| Crystal | Symmetry | Case | Functional | Remark | Result | experiment |
|---|---|---|---|---|---|---|
| orthorhombic Ge2InSrZn | Imm2 | - | DFT-HSE06 | - | minimum optical phonon frequency ω_min at the Γ point (imaginary modes negative) 60.19 cm^-1 | - |
| trigonal Cd5HgS3Se3 | P3m1 | - | DFT-PBEsol | - | minimum optical phonon frequency ω_min at the Γ point (imaginary modes negative) 19.63 cm^-1 | - |
| rhombohedral Ni2YZn | R-3m | - | DFT-PBEsol | - | minimum optical phonon frequency ω_min at the Γ point (imaginary modes negative) 108.5 cm^-1; ρph(300 K) in the ab plane 10.75 micro-ohm cm; c-axis resistivity due to electron-phonon scattering at room temperature 32.14 micro-ohm cm; electron-phonon coupling strength λ 0.261; conduction-electron mean free path at room temperature 8.245 nm | - |
| tetragonal AuBa2Ca | P4/mmm | - | PET-MAD-S 1.6 (machine-learned potential) | - | minimum optical phonon frequency ω_min at the Γ point (imaginary modes negative) 48.45 cm^-1 | - |
| tetragonal potassium bifluoride | - | - | DFT-r2SCAN | - | minimum optical phonon frequency ω_min at the Γ point (imaginary modes negative) 99.49 cm^-1; average ε∞ 1.877; polarization-averaged long-wavelength refractive index 1.370; birefringence (ne − no) -0.022 | refractive index 1.327 (at 589 nm, least principal value) |
| orthorhombic FPdSe2 | C222_1 | [100] axis strained uniaxially by +1% | MACE-MPA-0 (machine-learned potential) | - | minimum optical phonon frequency ω_min at the Γ point (imaginary modes negative) 40.69 cm^-1 | - |
| rhombohedral ordered LiMg0.5Hg0.5F3 | R3 | [0001] axis strained uniaxially by +3% | DFT-r2SCAN | - | minimum optical phonon frequency ω_min at the Γ point (imaginary modes negative) 100.5 cm^-1; average ε∞ 2.374; polarization-averaged long-wavelength refractive index 1.541; birefringence (ne − no) -0.010 | - |
| hexagonal H3PdRb | P6_3/mmc | - | DFT-r2SCAN | - | minimum optical phonon frequency ω_min at the Γ point (imaginary modes negative) -240.4 cm^-1 | - |
| orthorhombic RuTi5 | Cmmm | [100] axis strained uniaxially by +1% | DFT-PBEsol | - | minimum optical phonon frequency ω_min at the Γ point (imaginary modes negative) 113.8 cm^-1 | - |
| cubic BO4Sb | F-43m | - | MACE-MPA-0 (machine-learned potential) | - | minimum optical phonon frequency ω_min at the Γ point (imaginary modes negative) -221.2 cm^-1 | - |
| orthorhombic Cu3O4Sr | Cmmm | - | DFT-PBEsol | doubtful | minimum optical phonon frequency ω_min at the Γ point (imaginary modes negative) 123.3 cm^-1 | - |
| CaMgAgEu | F-43m | - | DFT-r2SCAN | not the ground state | minimum optical phonon frequency ω_min at the Γ point (imaginary modes negative) 58.10 cm^-1 | - |
| monoclinic CaLiS3Y | C2/m | - | DFT-PBEsol | - | minimum optical phonon frequency ω_min at the Γ point (imaginary modes negative) 89.90 cm^-1; average ε∞ 6.084; polarization-averaged long-wavelength refractive index 2.466 | - |
| rock salt yttrium nitride | Fm-3m | +1.5% (001) biaxial strain, out-of-plane dimension fixed | DFT-HSE06 | - | minimum optical phonon frequency ω_min at the Γ point (imaginary modes negative) 158.2 cm^-1 | - |
| zinc-blende GaAs | F-43m | +2.25% shear strain between [001] and [110] | PET-OMAD-S (machine-learned potential) | - | minimum optical phonon frequency ω_min at the Γ point (imaginary modes negative) 252.4 cm^-1 | - |
| PMCA CZTS | - | - | DFT-PBEsol | - | minimum optical phonon frequency ω_min at the Γ point (imaginary modes negative) 68.71 cm^-1; direction-averaged lattice contribution to the thermal conductivity at room temperature 13.24 W/m·K; κ_lat ⊥ c at room temperature 13.56 W/m·K; c-axis lattice thermal conductivity at room temperature 12.60 W/m·K; mean κ_lat of the monoisotopic crystal at room temperature 13.55 W/m·K | Cu2ZnSnS4 (I-4): thermal conductivity 5.1 W/(m K) (single crystal, 295 K, 3-omega method), thermal conductivity 4.72 W/(m K) (300 K) |
| trigonal cupric oxide | P3m1 | - | PET-OMat-S (machine-learned potential) | - | minimum optical phonon frequency ω_min at the Γ point (imaginary modes negative) 31.90 cm^-1 | - |
| tetragonal Cu2NiTa | P4/mmm | - | DFT-HSE06 | - | minimum optical phonon frequency ω_min at the Γ point (imaginary modes negative) 133.1 cm^-1 | - |
| monoclinic Al3C2NTi6 | Cm | ε_biax = -1.2% in the (010) plane | MACE-MPA-0 (machine-learned potential) | - | minimum optical phonon frequency ω_min at the Γ point (imaginary modes negative) 159.3 cm^-1 | - |
| orthorhombic ordered K0.5Rb0.5AgO2 | Amm2 | - | DFT-r2SCAN | - | minimum optical phonon frequency ω_min at the Γ point (imaginary modes negative) 68.61 cm^-1; average ε∞ 3.860; polarization-averaged long-wavelength refractive index 1.965 | - |
| monoclinic ordered Cd0.5Hg0.5Se | Cm | +1.5% (001) biaxial strain, out-of-plane dimension fixed | DFT-r2SCAN | - | minimum optical phonon frequency ω_min at the Γ point (imaginary modes negative) 21.67 cm^-1 | - |
| monoclinic Re3S2SeTe3 | Cm | at a pressure of 6 GPa | r2SCAN+D3(BJ) | - | minimum optical phonon frequency ω_min at the Γ point (imaginary modes negative) 64.57 cm^-1 | - |
| AlBAs2 | P-4m2 | -1.5% biaxial strain in the (001) plane | PET-MAD-S 1.6 (machine-learned potential) | - | minimum optical phonon frequency ω_min at the Γ point (imaginary modes negative) 88.99 cm^-1 | - |
| monoclinic Au5Ta | C2/m | - | DFT-PBEsol | - | minimum optical phonon frequency ω_min at the Γ point (imaginary modes negative) 56.94 cm^-1 | - |